Computed values

## cubic Ba2 O6 Sn1 Zr1 [Fm-3m], at 6 GPa
rigid-ion Morse (force field) results
V/N: 13.9 Å³/atom

## rhombohedral gallium sesquisulfide [R-3c], +2.4% biaxial strain in the (0001) plane
CHGNet 0.3.0 (machine-learned potential) results
V/N: 19.9 Å³/atom
lab value: unstrained Ga2S3 (Cc): volume = 21.34 Å³/atom (294 K, diffraction)

## Pb6CdZnSe8 [P2/m], -3% biaxial strain in the (001) plane
PET-OMAD-S (machine-learned potential) results
V/N: 25.4 Å³/atom

## cubic Hf1 La2 O6 Zn1 [Fm-3m]
MACE-MPA-0 (machine-learned potential) results
V/N: 13.3 Å³/atom

## rock-salt tin(II) sulfide [Fm-3m]
MACE-MPA-0 (machine-learned potential) results
V/N: 25.1 Å³/atom
lab value: volume = 24.39 Å³/atom (diffraction)

## rhombohedral ordered Mg0.5Zn0.5O [R-3m]
PET-OMat-S (machine-learned potential) results
V/N: 9.9 Å³/atom

## MnFeCo2Ni4 [Pmm2], +2.4% uniaxial strain along [001]
MEAM (force field) results
V/N: 11.4 Å³/atom

## NdIr3B2 [P6/mmm], -1.2% uniaxial strain along [11-20]
MACE-MPA-0 (machine-learned potential) results
V/N: 13.8 Å³/atom

## triclinic Bi1 Ge2 Sb1 Te5 [P1], P1 order with 33% unlike pairs
DFT-PBE results
V/N: 32.8 Å³/atom

## orthorhombic silver(I) selenide [Cmce]
SevenNet-0 (machine-learned potential) results
V/N: 21.4 Å³/atom
lab value: Ag2Se (P212121): volume = 19.80 Å³/atom (diffraction)

## orthorhombic O4 V1 W1 [Cmmm], +1.2% uniaxial strain along [100]
MACE-MPA-0 (machine-learned potential) results
remark: doubtful: it relaxed to a cell whose proportions differ from the given one's by over 8%
V/N: 11.6 Å³/atom

## cubic Ir1 Si2 [Fm-3m], -2.4% uniaxial strain along [001]
optB88-vdW results
V/N: 16.0 Å³/atom

## trigonal C2 Mo3 N2 Nb1 [P3m1], +3.6% biaxial strain in the (0001) plane
PET-MAD-S 1.6 (machine-learned potential) results
V/N: 11.0 Å³/atom

## tetragonal Ba1 Bi1 Cl1 Mg1 [P4/nmm]
MACE-MPA-0 (machine-learned potential) results
V/N: 37.1 Å³/atom

## Y2HfTiO7 [Cm]
MACE-MPA-0 (machine-learned potential) results
V/N: 13.0 Å³/atom

## beta-gallia [C2/m], -1.2% biaxial strain in the (001) plane
MACE-MPA-0+D3(BJ) (machine-learned potential) results
V/N: 10.5 Å³/atom
lab value: unstrained Ga2O3 (C2/m): volume = 10.44 Å³/atom (273 K, diffraction)